Calculated properties

stannite Cu2HgSnTe4 (uniaxially strained by +2.4% along [001]) was studied in PET-OMat-S (machine-learned potential), where its volume equals 31 Å³ per atom.

Bi (space group No. 62) (at 6 gigapascals) was studied in PET-OMAD-S (machine-learned potential), where its volume equals 28 Å³ per atom. In experiments on Bi (R-3m) at ambient pressure, the volume is 35.07 Å³/atom (78 K, diffraction).

Within PET-MAD-S 1.6 (machine-learned potential), V2WSiGe5 (space group P1) is found to have a volume of 14 Å³ per atom.

CaLi4P2 (space group No. 166) was studied in DFT-PBEsol, where its volume equals 16 Å³ per atom.

NbMoCo6 (space group No. 187) was studied in DFT-PBEsol, where its volume equals 11 Å³ per atom.

Within DFT-HSE06, LiNbTe2 (space group No. 194) is found to have a volume of 22 Å³ per atom.

FePtPd3Ir3 (space group Pmm2) (spins parallel) was studied in DFT-PBEsol, where its volume equals 14 Å³ per atom.

Within DFT-HSE06, Zr3In2Ga (space group No. 123) is found to have a volume of 21 Å³ per atom.

Within DFT-HSE06, Mg4SSe2Te (space group No. 5) is found to have a volume of 27 Å³ per atom.

Within r2SCAN+SOC, TaTiCo3Cu (space group No. 160) (uniaxially strained by +0.8% along [0001]) is found to have a volume of 12 Å³ per atom.

Within DFT-r2SCAN, Pb3SnSe3Te (space group No. 38) (ε_biax = -1% in the (001) plane) is found to have a volume of 30 Å³ per atom.

Cu5Sn (space group No. 65) (at 8 gigapascals) was studied in PET-OMat-S (machine-learned potential), where its volume equals 13 Å³ per atom.

K2AuCuTe2 (space group No. 12) was studied in DFT-PBEsol, where its volume equals 35 Å³ per atom.

Within DFT-r2SCAN, MnFe11Ir4 (space group Pm-3m) (+0.8% biaxial strain in the (001) plane) is found to have a volume of 13 Å³ per atom.

ferberite (FeWO4) (space group No. 13) (ε_biax = +0.75% in the (001) plane) was studied in DFT-r2SCAN, where its volume equals 11 Å³ per atom. When unstrained FeWO4 (P2/c) is measured, the volume is 11.25 Å³/atom (diffraction).

Within DFT-PBEsol, InNbO4 (space group P2/c) (+1% uniaxial strain along [010]) is found to have a volume of 12 Å³ per atom. Measurements on unstrained InNbO4 (P2/c) find a volume of 11.96 Å³/atom (diffraction).

Within DFT-PBEsol, Cr4AgZnS8 (space group No. 216) is found to have a volume of 17 Å³ per atom.

Within DFT-PBEsol, WNi2Si3 (space group No. 26) (ε_biax = -0.75% in the (100) plane) is found to have a volume of 13 Å³ per atom.

Within r2SCAN+D3(BJ), V2S5 (space group No. 11) (uniaxially strained by +1% along [010]) is found to have a volume of 20 Å³ per atom.

HfZrCN (space group No. 99) was studied in DFT-r2SCAN, where its volume equals 12 Å³ per atom.

Within DFT-r2SCAN, SbAs3Te6 (space group No. 11) (ε_biax = +2.4% in the (001) plane) is found to have a volume of 33 Å³ per atom.

Within PET-OMat-S (machine-learned potential), Fe2Co5Ni5 (space group C2/m) (+0.5% biaxial strain in the (010) plane) is found to have a volume of 11 Å³ per atom.

TiWAlC (space group No. 187) (uniaxially strained by +1% along [1-100]) was studied in PET-MAD-S 1.6 (machine-learned potential), where its volume equals 13 Å³ per atom.

Within DFT-PBEsol, ZnS (space group P42/mnm) is found to have a volume of 20 Å³ per atom. In experiments on ZnS (4-layer polytype, P63mc), the volume is 19.81 Å³/atom (diffraction).

Within DFT (LDA), MgSr (space group No. 221) is found to have a volume of 34 Å³ per atom.

Ti6PdSn (space group R-3) was studied in r2SCAN+D3(BJ), where its volume equals 17 Å³ per atom.

Mn13CoIr2 (space group No. 123) was studied in DFT-r2SCAN (remark: doubtful: it relaxed to a cell whose proportions differ from the given one's by over 8%), where its volume equals 15 Å³ per atom.

Within vdW-DF-C09, cubic CsPbCl3 (ε_biax = +1% in the (001) plane) is found to have a volume of 36 Å³ per atom. In experiments on unstrained CsPbCl3 (Pm-3m), the volume is 35.22 Å³/atom (diffraction).

Within DFT-r2SCAN, Pb3Se2Te (space group No. 10) is found to have a volume of 31 Å³ per atom.

Within MACE-MPA-0 (machine-learned potential), In2CS (space group No. 122) (uniaxially strained by +3% along [110]) is found to have a volume of 21 Å³ per atom.

HgZn7S6Se2 (space group No. 156) was studied in PET-OMat-S (machine-learned potential), where its volume equals 22 Å³ per atom.

Within DFT-r2SCAN, stannite Cu2HgGeS4 (space group I-42m) (-1% uniaxial strain along [100]) is found to have a volume of 20 Å³ per atom. In experiments on unstrained Cu2HgGeS4 (I-42m), the volume is 19.84 Å³/atom (diffraction).